{"compound": "SSeW", "system": "ultrathin sheet, isotropic in-plane strain of +0.75%", "method": "MS2", "remark": "doubtful", "valence band maximum below the vacuum level [eV]": 5.9}
{"compound": "Si8Ti2VZr", "space_group": "Pmm2", "method": "MACE-MPA-0 (machine-learned potential)", "remark": "without LO-TO splitting", "highest optical phonon frequency at Γ [cm^-1]": 422}
{"compound": "rock salt CaSe", "space_group": "Fm-3m", "system": "under uniaxial strain of +0.75% in the [110] direction", "method": "SCAN", "remark": "doubtful", "electron band mass [m_e]": 0.40}
{"compound": "As5Ga7P2", "space_group": "R3m", "method": "GGA-PBEsol", "mean atomic volume [Å3/atom]": 22}
{"compound": "CdCuF4", "space_group": "P4/mmm", "method": "r²SCAN", "remark": "not the ground state", "calculated energy gap [eV]": 0.0}
{"compound": "NbO8Ta2W", "space_group": "C2/m", "system": "(001) biaxial strain, ε_∥ = +2.4%, ε_⊥ = 0", "method": "GGA-PBE", "DOS near E_F (about ±0.4 eV) [states/eV per atom]": 0.501, "mean in-plane stress (negative in compression) [GPa]": 11.53}
{"compound": "ordered MgSn0.5Ge0.5O3", "space_group": "R3", "system": "in the Mg2TiGeO6 lattice", "method": "GGA-PBE", "average nearest-neighbor distance ⟨d_NN⟩ [Å]": 1.949, "mean Sn-site bond distance (CN = 6) [Å]": 2.066}
{"compound": "Li3PS2Se2", "space_group": "Fmm2", "method": "GGA-PBE", "mean atomic volume [Å3/atom]": 22}
{"compound": "MoSi4Zr", "space_group": "P2", "system": "under uniaxial strain of +0.8% in the [001] direction", "method": "SevenNet-l3i5 (machine-learned potential)", "mean atomic volume [Å3/atom]": 15}
{"compound": "AlAs3Ga2", "space_group": "Imm2", "method": "DFT-LDA", "mean atomic volume [Å3/atom]": 23}
{"compound": "Ca2ZnN2", "space_group": "I4/mmm", "system": "+1.2% uniaxial strain along [110]", "method": "GGA-PBE", "remark": "without LO-TO splitting", "highest optical phonon frequency at Γ [cm^-1]": 659}
{"compound": "BAl2NP2", "space_group": "P3m1", "method": "PET-MAD-S 1.6+D3(BJ) (machine-learned potential)", "incompressibility [GPa]": 121}
{"compound": "Cu7Ni", "space_group": "Fm-3m", "method": "EAM (force field)", "lowest Γ-point phonon frequency excluding acoustic modes (imaginary reported as negative) [cm^-1]": 104.2}
{"compound": "Sn3Ge3N8", "space_group": "R3", "method": "GGA-PBEsol", "mean atomic volume [Å3/atom]": 13}
{"compound": "Co2NiRu2Si10", "space_group": "R3m", "system": "under uniaxial strain of -1.5% in the [0001] direction", "method": "SevenNet-0 (machine-learned potential)", "strain energy [meV per atom]": 0.768, "σ (uniaxial, tension positive) [GPa]": -1.139}
{"compound": "CHf4Sb4", "space_group": "I4/mmm", "method": "GGA-PBEsol", "mean atomic volume [Å3/atom]": 29}
{"compound": "ordered Cd0.5Zn0.5Cl2", "space_group": "C2/m", "system": "shear strain of +4.5% between the [010] and [001] directions", "method": "MACE-MPA-0+D3(BJ) (machine-learned potential)", "strain energy [meV per atom]": 2.879, "shear stress [GPa]": 0.891}
{"compound": "Mo2SbTe3", "space_group": "P3m1", "method": "PBE+D3(BJ)", "heat of formation [eV atom⁻¹]": 0.2}
{"compound": "Ti3NbC4", "space_group": "P-43m", "system": "+1% uniaxial strain along [110]", "method": "DFT-LDA", "mean atomic volume [Å3/atom]": 13}
{"compound": "C2TaW", "space_group": "Pmm2", "system": "ε_biax = +2% in the (001) plane", "method": "GGA-PBEsol", "DOS near E_F (about ±0.2 eV) [states/eV per atom]": 0.633, "mean carrier speed at the Fermi energy [10⁵ m/s]": 3.664}
{"compound": "Ti2Au3In3", "space_group": "Amm2", "system": "at 1.5 GPa", "method": "GGA-PBEsol", "first-shell In bond distance (max.) [Å]": 3.103, "change in cell volume [%]": -1.219}
{"compound": "ordered AgIn0.5Ga0.5S2", "space_group": "Ama2", "method": "PW91", "mean atomic volume [Å3/atom]": 24}
{"compound": "CuIn2Sn2", "space_group": "I4/mmm", "method": "optB88-vdW", "heat of formation [eV atom⁻¹]": 0.1}
{"compound": "SnO2", "space_group": "C2/c", "measured": "SnO2 (rutile, P42/mnm): electron mass 0.24 m_e", "method": "GGA-PBE", "electron band mass [m_e]": 0.28}
{"compound": "Be2Cd5S7", "space_group": "R3m", "method": "GGA-PBEsol", "theoretical density [g/cc]": 4.411, "average nearest-neighbor distance ⟨d_NN⟩ [Å]": 2.337, "lattice parameter along the a axis [Å]": 3.906, "lattice constant c [Å]": 68.77, "mean Be-site bond distance (CN = 4) [Å]": 2.257}
{"compound": "ordered Ga0.5In0.5N", "space_group": "R-3m", "measured": "Ga0.5In0.5N (alloy, wurtzite, P63mc): band gap 1.75 eV (film, 295 K, optical absorption)", "method": "WC", "calculated energy gap [eV]": 0.5}
{"compound": "In6PN5", "space_group": "P31m", "method": "GGA-PBEsol", "heat of formation [eV atom⁻¹]": 0.0}
{"compound": "H3MgTl", "space_group": "Pm-3m", "method": "GGA-PBEsol", "electron band mass [m_e]": 0.24}
{"compound": "ordered Hf0.25Zr0.75C", "space_group": "C2/m", "method": "r²SCAN", "heat of formation [eV atom⁻¹]": -1.1}
{"compound": "Nb3NiZn", "space_group": "I4mm", "system": "under uniaxial strain of +0.8% in the [100] direction", "method": "GGA-PBE", "lattice constant c [Å]": 14.71, "theoretical density [g/cc]": 8.356, "average nearest-neighbor distance ⟨d_NN⟩ [Å]": 2.722, "shortest bond length from Ni to its first coordination sphere [Å]": 2.661, "first-shell Ni bond distance (max.) [Å]": 3.318, "average lateral strain [%]": -0.298}
{"compound": "HfSb", "space_group": "Pm-3m", "method": "LDA (VWN)", "calculated energy gap [eV]": 0.0}
{"compound": "ordered GaTe0.25Se0.25S0.5", "space_group": "P3m1", "system": "ε_biax = -3% in the (0001) plane", "method": "DFT-LDA", "strain energy [meV per atom]": 16.84, "mean in-plane stress (negative in compression) [GPa]": -4.021}